According to r2SCAN+rVV10, against HSE06's band edges, $\mathrm{O_{i}}$ in TiS$_2$ (No. 166) has a defect's donor level, below the conduction-band bottom of 0.43 eV and a defect's deepest level, from the nearer band edge of 0.22 eV. According to DFT-r2SCAN, Bi$_4$Ru$_6$O$_{19}$ (No. 1) has a density of 8.00 g/cm³, an energy above competing phases of 77 meV/atom and a cohesive energy of 4.62 eV/atom. According to DFT-HSE06, AgCu$_2$PS$_4$ (No. 31) has a calculated least direct gap of 2.62 eV. At the DFT-HSE06 level, Ba$_2$ZnN$_2$ (No. 139) shows a complexity factor of the holes in HSE06 of 1.1, a hole mass in HSE06, in the lightest direction of 0.63 mₑ, a hole mass in HSE06, in the heaviest direction of 2.29 mₑ, a least vertical distance from the holes' band to the next, near its edge, in HSE06 of 0.12 eV, an assured complexity factor of the holes in HSE06 of 1.1 and an assured density-of-states mass of the holes in HSE06 of 0.88 mₑ. According to DFT-r2SCAN, In$_2$O$_3$ (No. 12) (no spin) has a calculated band gap of 1.56 eV. Experimentally, In2O3 (cubic, Ia-3) has a band gap of 2.8 eV. According to DFT-r2SCAN, CuPd$_{16}$Se$_{31}$ (No. 1) has a shear modulus of 26 GPa and a Young's modulus of 67 GPa. According to DFT-r2SCAN, Fe3Co (P4/mmm) (remark: 38% if the elements aren't told apart) has a share of the equilibrium shape on its main form of face of 25 %. At the RPBE level, the (115) surface of La$_3$Ni$_3$Si$_7$ (No. 38) shows an adsorption energy of N by RPBE of -0.75 eV. At the DFT-r2SCAN level, Bi$_2$(SeO$_3$)$_2$(SeO$_4$) (No. 15) shows a net moment of 0.00 μB/atom. According to r2SCAN+rVV10, chalcopyrite CuInS2 (I-42d) has an energy of formation of -0.64 eV/atom. When it is measured, the formation enthalpy is -222 kJ/mol (give or take 0.034, from 902 to 1,110 K, by Knudsen-cell mass spectrometry). According to DFT-r2SCAN, Cs2SnTe5 (I4/mcm) has a shear modulus of 8 GPa and a Young's modulus of 21 GPa. According to G0W0@r2SCAN (with r2SCAN's spin-orbit coupling added), BaP3 (C2/m) has a calculated least direct gap by G0W0 with spin-orbit coupling of 1.50 eV and a calculated excess of the least direct gap over the band gap by G0W0 with spin-orbit coupling of 0.14 eV.